When InGa$_{2}$PSb$_{2}$ (I-4m2) is calculated with PET-MAD-S 1.6 (machine-learned potential), the bulk modulus B is 52 GPa.
When the hafnium tantalum molybdenum carbide HfTaMoC$_{3}$ (P-3m1) (external pressure of 10 GPa) is calculated with GGA-PBEsol, the V/N is 10.8 A^3/atom.
When ordered GaP$_{0.25}$As$_{0.75}$ (Pm) is calculated with HSE06@PBE, the calculated VBM–CBM gap is 1.50 eV. In the lab, GaP0.25As0.75 (alloy, F-43m) shows a band gap of 1.72 eV (film, photoluminescence).
We ran r²SCAN on the molybdenum arsenide MoAs$_{2}$ (C2/m) and found that its V/N is 17.0 A^3/atom. Experiment gives MoAs2 (C2) a volume of 16.77 Å³/atom (diffraction).
We ran r²SCAN on CsCl-type LiAg (Pm-3m) (remark: doubtful: it includes the strain energy of another functional's geometry) and found that its formation enthalpy is -0.16 eV per atom.
We ran LDA on the manganese platinum telluride MnPtTe$_{2}$ (P-3m1) and found that its V/N is 20.1 A^3/atom.
When the niobium tin carbide NbSnC$_{2}$ (P-4m2) is calculated with r²SCAN, the total density of states (TDOS) at E$_{F}$ is 0.489 states/eV per atom and the average band velocity magnitude at E$_{F}$ is 4.428 10⁵ m/s.
We ran GGA-PBEsol on ordered Ge$_{0.25}$Si$_{0.75}$O$_{2}$ (C2) ((001) in-plane biaxial strain of -1%) and found that its V/N is 14.4 A^3/atom.
We ran r²SCAN on the thorium palladium hydride ThPd$_{2}$H$_{2}$ (P6/mmm) and found that its formation enthalpy is -0.56 eV per atom.
We ran rVV10 on ReMoSSe3 (P3m1) and found that its calculated VBM–CBM gap is 0.00 eV.
When NiAs-type TiS (under biaxial strain of +2.25% in the (0001) plane, other dimensions fixed) is calculated with r²SCAN, the lowest Γ-point phonon frequency excluding acoustic modes (imaginary reported as negative) is 228.2 cm⁻¹.
We ran r²SCAN on MgLu2O4 (I4/mmm) and found that its V/N is 11.5 A^3/atom.
We ran GGA-PBE on the silver aluminum telluride AgAl$_{5}$Te$_{8}$ (F-43m) and found that its V/N is 28.7 A^3/atom.
When SnPbSi$_{2}$Ge$_{4}$ (Fmm2) ((001) in-plane biaxial strain of -3%) is calculated with GFN1-xTB (tight binding), the E$_{strain}$ is 12.90 meV per atom and the mean in-plane normal stress in the tension-positive convention is -2.577 GPa.
We ran HSE on MnTe (Cmcm) and found that its net magnetic moment μ is 0.00 μ_B/atom.
When the niobium tungsten sulfide NbWS$_{4}$ (P-6m2) (under biaxial strain of +4.5% in the (0001) plane, other dimensions fixed) is calculated with PBE+D3(BJ), the mean nearest-neighbor separation is 2.472 Å, the minimum distance from W to its nearest neighbors is 2.459 Å and the d$_{max}$ from W to its first coordination shell is 2.459 Å.
We ran GGA-PBEsol on the magnesium zinc sulfide MgZn$_{5}$S$_{6}$ (Pmm2) and found that its v$_{t}$ (polycrystal) is 2.818 km s⁻¹ and its elastic-constant Debye temperature T$_{D}$ is 347.7 K.
When the tantalum molybdenum selenide TaMoSe$_{4}$ (P-6m2) is calculated with LDA, the density of states within about 0.2 eV of the Fermi energy is 0.446 states/eV per atom.
When 2H-Si$_{0.5}$Ge$_{0.5}$ is calculated with HSE, the calculated VBM–CBM gap is 1.02 eV. Experimentally, Si0.5Ge0.5 (alloy, amorphous) has an optical gap of 1.45 eV (film, hydrogenated a-Si,Ge:H, about 50 at.% Ge, glow discharge, Tauc plot).
We ran GW (G₀W₀@PBEsol) on 1T-HfSe$_{2}$ (P-3m1) and found that its calculated VBM–CBM gap is 0.84 eV. Measurements on it find a band gap of 1.22 eV (CdI2-type layered hexagonal, single crystal, 300 K, optical absorption).
We ran GGA-PBE on Ag$_{3}$IBr$_{2}$ (P-3m1) and found that its formation enthalpy is -0.34 eV per atom.
When the strontium lead titanium oxide SrPbTi$_{2}$O$_{6}$ (Pmm2) is calculated with HSEsol, the calculated VBM–CBM gap is 3.35 eV. In experiments on Pb0.5Sr0.5TiO3 (alloy), the optical gap is 3.55 eV (film).
We ran PBE+U on intermetallic Eu$_{4}$ZrAl$_{15}$ (R-3m) and found that its highest spin magnetic moment among all atomic sites is 6.670 Bohr magnetons.
When the platinum nickel silicide PtNiSi$_{2}$ (Pmc2$_{1}$) (-2% [010] uniaxial strain) is calculated with MACE-MPA-0 (machine-learned potential), the E$_{strain}$ is 2.513 meV per atom and the tension-positive uniaxial stress is -2.942 GPa.
When the beryllium cadmium oxide BeCd$_{3}$O$_{4}$ (Cm) is calculated with GGA-PBE, the mean distance d$_{avg}$ of the 4 nearest atoms from the Cd site is 2.219 Å.
We ran GGA-PBE on Ga$_{3}$Al$_{2}$N$_{2}$Sb$_{3}$ (R3m) and found that its ρ is 5.189 g/cc, its mean nearest-neighbor separation is 2.276 Å, its cell parameter a is 3.800 Å, its c is 50.41 Å and its mean distance d$_{avg}$ of the 4 nearest atoms from the N site is 2.156 Å.
When the cadmium selenide Cd$_{3}$Se$_{4}$ (C2/m) is calculated with MACE-MPA-0 (machine-learned potential), the formation enthalpy is -0.41 eV per atom.
We ran LDA on an ultrathin sheet of ordered Cd$_{0.5}$Hg$_{0.5}$Cl$_{2}$ and found that its calculated E$_{g}$^dir is 2.763 eV.
We ran LDA on GaAlBAs$_{3}$ (P3m1) and found that its v$_{t}$ (polycrystal) is 3.303 km s⁻¹ and its elastic-constant Debye temperature T$_{D}$ is 407.1 K.
We ran GGA-PBEsol on the lanthanum iron aluminum oxide La$_{2}$FeAlO$_{6}$ (R-3) (-4.5% [0001] uniaxial strain) and found that its density of states within about 0.2 eV of the Fermi energy is 0.496 states/eV per atom, its spin polarization near the Fermi level is -100 %, its highest spin magnetic moment among all atomic sites is 0.878 Bohr magnetons, its E$_{strain}$ is 20.96 meV per atom and its tension-positive uniaxial stress is -13.70 GPa.
We ran PET-MAD-S 1.6 (machine-learned potential) on the indium aluminum nitride In$_{5}$AlN$_{6}$ (P3m1) ((0001) in-plane biaxial strain of -0.75%) and found that its V/N is 14.5 A^3/atom.
When the chromium nitride CrN (I4/mmm) is calculated with LDA, the net magnetic moment μ is 0.00 μ_B/atom.